Simulation summary

Formula & Symmetry & System & measured & Theory & Remark & Result \\
\hline
MgLu$_{2}$IrO$_{6}$ & R-3, rhombohedral & in the MgLu$_{2}$CoO$_{6}$ lattice & - & DFT-r2SCAN & - & lowest optical phonon frequency at Γ (imaginary shown as negative) -95.09 cm⁻¹ \\
NbV$_{3}$C$_{4}$ & Pmmm, orthorhombic & - & - & SCAN & doubtful: it includes the strain energy of another functional's geometry & formation energy from the elements -0.51 eV per atom \\
CdAg$_{6}$Al & P-6m2, hexagonal & - & - & DFT-PBEsol & - & electron-phonon resistivity at 300 K 5.5 uOhm cm \\
InAl$_{3}$P$_{2}$SbAs & Cm, monoclinic & - & - & DFT-HSE06 & - & computed electronic band gap 1.19 eV \\
Zn$_{3}$CdO$_{2}$SeS & P1, triclinic & - & - & SevenNet-0 (machine-learned potential) & - & bulk modulus 73 GPa \\
tellurium(IV) oxide & Fdd2, orthorhombic & - & - & DFT-HSE06 & doubtful: two programs disagree under PBEsol & a 8.258 Å \\
BaLaPd$_{2}$P$_{2}$ & P-3m1, trigonal & external pressure of 1.5 GPa & - & DFT-HSE06 & - & density of states within about 0.2 eV of the Fermi energy 0.209 states/eV per atom \\
MgTlInCl$_{4}$ & Cm, monoclinic & - & - & PET-OMat-S (machine-learned potential) & - & average volume per atom 28.7 Å^3/atom \\
titanium(II) selenide & P-6m2, hexagonal & - & - & DFT-HSE06 & - & density of states within about 0.2 eV of the Fermi energy 0.116 states/eV per atom \\
ordered GaAs$_{0.2}$Sb$_{0.8}$ & Cm, monoclinic & - & - & DFT-r2SCAN & - & hole effective mass m$_{h}$* harmonically averaged over directions 0.060 m₀ \\
YZrPt$_{4}$Al$_{2}$ & P-6m2, hexagonal & - & - & SCAN & - & density of states within about 0.2 eV of the Fermi energy 0.547 states/eV per atom \\
SnHg4Se2Te3 & Cm & - & - & BLYP & - & computed electronic band gap 0.00 eV \\
HfZrTi2P2 & I4mm & - & - & DFT-r2SCAN & - & lowest optical phonon frequency at Γ (imaginary shown as negative) 125.6 cm⁻¹ \\
TaNbPt$_{2}$Pd$_{8}$ & C2/m, monoclinic & uniaxial strain ε = +4.5% along [100] & - & DFT-PBEsol & - & density of states within about 0.4 eV of the Fermi energy 0.639 states/eV per atom; E$_{strained}$ − E$_{unstrained}$ 16.57 meV/atom; uniaxial stress (tension positive) 8.202 GPa \\
Ca2La2Zn & Cmcm & - & - & DFT (LDA) & - & computed electronic band gap 0.00 eV \\
Mg$_{2}$Pb$_{4}$Se$_{5}$Te & P3m1, trigonal & - & - & DFT-HSE06 & - & computed electronic band gap 1.48 eV \\
BaMgSe$_{2}$ & Cmcm, orthorhombic & - & - & DFT (LDA) & - & computed E$_{g}$^dir 2.026 eV \\
Hf2TiGeC4 & P3m1 & - & - & optB88-vdW & - & formation energy from the elements -0.20 eV per atom \\
Ca3BiBrCl2 & P4/mmm & - & - & PET-OMAD-S (machine-learned potential) & - & average volume per atom 30.7 Å^3/atom \\
ZnTlAlSe$_{3}$Te & P1, triclinic & (001) biaxial strain, ε = -1% & - & DFT-r2SCAN & - & lowest optical phonon frequency at Γ (imaginary shown as negative) 55.73 cm⁻¹ \\
SrInSn & P6$_{3}$mc, hexagonal & - & - & PET-OMat-S (machine-learned potential) & without LO-TO splitting & maximum zone-center phonon frequency (no LO-TO splitting) 139 cm⁻¹ \\
Cs2Pb2BrCl5 & Cm & - & - & r2SCAN+SOC & - & average volume per atom 35.0 Å^3/atom \\
beta-trigermanium tetranitride & P6$_{3}$/m, hexagonal & - & Ge3N4 (Fd-3m): refractive index 2.4 (Brillouin scattering combined with laser ultrasonics) & DFT (LDA) & - & mean electronic dielectric constant ε$_{∞}$ 4.986; static refractive index n(0) averaged over directions 2.233; optical anisotropy Δn (n$_{e}$ − n$_{o}$) 0.028 \\
BaYZn & P4/mmm, tetragonal & - & - & DFT-HSE06 & - & computed electronic band gap 0.00 eV \\